First-principles data

SevenNet-l3i5 (machine-learned potential) run on In2Zn3O6 in R3m finished: volume = 13 Å³ per atom
PBE+D3(BJ) run on MoSnS4 in P-6m2 finished: volume = 19 Å³ per atom
PET-MAD-S 1.6 (machine-learned potential) run on Ti3SrCa2O9 in Amm2, uniaxially strained by -4.5% along [100] finished: volume = 12 Å³ per atom
DFT-PBEsol run on MoTiSr3O7 in I4mm, uniaxially strained by -0.8% along [100] finished: volume = 13 Å³ per atom
EAM (force field) run on Al4Cu2Ni3Pt in P3m1, (10-10)-plane biaxial strain: +0.5% finished: volume = 15 Å³ per atom
PET-OMat-S (machine-learned potential) run on AuPd2 in Cmcm, external pressure of 4 GPa finished: volume = 16 Å³ per atom
DFT-PBEsol run on wurtzite aluminium antimonide, from an initial WZ structure finished: volume = 30 Å³ per atom [experimental value: AlSb (F-43m): volume = 28.86 Å³/atom (diffraction)]
MACE-MPA-0 (machine-learned potential) run on TiPtSi in Pnma, +1% biaxial strain in the (001) plane finished: volume = 15 Å³ per atom
DFT (r2SCAN) run on VZrHfN3 in P3m1, (0001)-plane biaxial strain: -2.4% (remark: doubtful) finished: volume = 11 Å³ per atom
DFT (LDA) run on bismuth(I) chloride (BiCl) in C2/m finished: volume = 29 Å³ per atom
DFT-PBEsol run on AgIn2Sn2 in Fmm2, at 1 GPa finished: volume = 24 Å³ per atom
PET-MAD-S 1.6 (machine-learned potential) run on Zr2TaN3 in I4/mmm finished: volume = 12 Å³ per atom